Computed values

ZrWN2 (P-6), -3% (0001) biaxial strain
functional: GGA-PBEsol
V/N: 11.1 Å³ per atom

Xe (xenon) (Fmmm)
functional: r2SCAN+D4+SOC
E − E_fcc: 20.40 meV/atom

Ti8PdAuZn2 (I4/mmm)
functional: GGA-PBEsol
lowest ω_opt(Γ) (< 0 if imaginary): 11.65 cm^-1

Bi2SO5 (P1)
functional: SevenNet-l3i5 (machine-learned potential)
Voigt–Reuss–Hill shear modulus: 27.08 GPa
Hill Young's modulus E_H: 66.03 GPa
Poisson's ratio ν_H in the Hill approximation: 0.219
isotropic aggregate V_P: 3.204 km s⁻¹
shear sound speed (polycrystalline): 1.922 km s⁻¹
Debye temperature Θ_D from the average sound velocity: 256.6 K

Ag2CuNTe4 (P-421m)
functional: r²SCAN
E_f: 0.32 eV atom⁻¹

AgSbS16F6 (C2/c), at 1 GPa
functional: r2SCAN+D3(BJ)
remark: doubtful: two programs disagree under rVV10
electron band mass: 1.79 m_e

Sr5Bi2OTe (P4/mmm)
functional: r²SCAN
lattice parameter a: 4.981 Å
c lattice constant: 12.16 Å
D_calc: 5.502 g/cm^3
⟨d_NN⟩: 2.997 Å
minimum first-shell coordination distance d_min of Te: 3.217 Å
maximum first-shell Te–neighbour separation r_max: 3.522 Å

ZnCdGe2P2As2 (C2), +1.5% [010]/[100] shear strain
functional: GGA-PBEsol
electron band mass: 0.04 m_e

CsCoO2 (Fd-3m)
functional: HSE
largest local magnetic moment (spin contribution): 2.990 μB
measured: CsCoO2 (Cmce): ordered moment 2.628 μB (for Co, 300 K, neutron powder diffraction)

K4Zn4As2BiSb (I4mm)
functional: r2SCAN+SOC
E_f: -0.46 eV atom⁻¹

USbTe (I4/mmm)
functional: GGA-PBEsol
B_0: 74 GPa

2H-barium nickelate
functional: r²SCAN
V/N: 13.2 Å³ per atom
measured: volume 13.20 Å³/atom (diffraction)

YAgSSe (P21), at 2 GPa
functional: mTASK
electron band mass: 0.41 m_e

Ta5Fe (P4/mmm)
functional: r²SCAN
magnetic moment per atom: 0.10 μB per atom

BeCaO2 (I-42d)
functional: TM
V/N: 10.1 Å³ per atom

LaMoN3 (P21/m), -2% (001) biaxial strain
functional: HSE
calculated energy band gap: 2.29 eV

MoWSi2C4 (P3m1)
functional: r2SCAN-L
V/N: 11.5 Å³ per atom

IrMn (P4/mmm)
functional: BEEF-vdW
magnetic moment per atom: 0.00 μB per atom

C17Fe5NiO16 (P-1)
functional: HSE06+D3
calculated minimum direct band gap: 2.541 eV

Ag3Ni2F7 (I4/mmm), at 16 GPa
functional: GGA-PBEsol
remark: doubtful: two programs disagree under PBEsol
D(E) averaged from about 0.4 eV below to about 0.4 eV above E_F: 0.127 states/eV per atom
spin polarisation near the Fermi level: -2.14 %

Zr4P (Pm-3m)
functional: GGA-PBEsol
Poisson's ratio ν_H in the Hill approximation: 0.296
isotropic aggregate V_P: 5.672 km s⁻¹
shear sound speed (polycrystalline): 3.051 km s⁻¹
Debye temperature Θ_D from the average sound velocity: 356.8 K

Co7Al (Fm-3m)
functional: AM05
magnetic moment per atom: 1.32 μB per atom

LaY2RhPd2Ge3 (Amm2)
functional: mBEEF
V/N: 19.6 Å³ per atom

Gd2SbO2 (I4/mmm), same cell size and shape as Sc2SbO2
functional: r²SCAN
magnetic moment per atom: 2.79 μB per atom

In5P4Sb (I-4m2), +1.5% axial strain in the [001] direction
functional: PBE0
calculated energy band gap: 1.22 eV

Pt5NiSb (P4/mmm)
functional: LDA
D(E) averaged from about 0.4 eV below to about 0.4 eV above E_F: 1.075 states/eV per atom
largest local magnetic moment (spin contribution): 0.604 μB

1T-niobium disulfide (P-3m1), at 0.5 GPa
functional: r2SCAN+D3(BJ)
volume strain ε_V: -1.215 %

GaSCl (Amm2), -0.75% (001) biaxial strain
functional: r2SCAN+D4
V/N: 25.6 Å³ per atom

Fe3Sn (P63/mmc)
functional: GGA-PBEsol
D(E) averaged from about 0.2 eV below to about 0.2 eV above E_F: 0.660 states/eV per atom
spin polarisation near the Fermi level: -7.63 %
largest local magnetic moment (spin contribution): 2.239 μB
measured: ordered moment 2.27 μB (D0_19, for Fe, 77 K)

Y2Au2ZnHg2 (P-1), P-1 atomic arrangement with 25% mixed pairs
functional: HSE
remark: doubtful: a label or description may not fit the structure that was computed
D(E) averaged from about 0.4 eV below to about 0.4 eV above E_F: 0.402 states/eV per atom

VOBr2 (vanadium oxydibromide) (Immm), ferromagnetic (110) sheets with alternating magnetization
functional: rev-vdW-DF2
magnetic moment per atom: 0.00 μB per atom

LuSe2 (C2/m)
functional: GGA-PBEsol
V/N: 25.6 Å³ per atom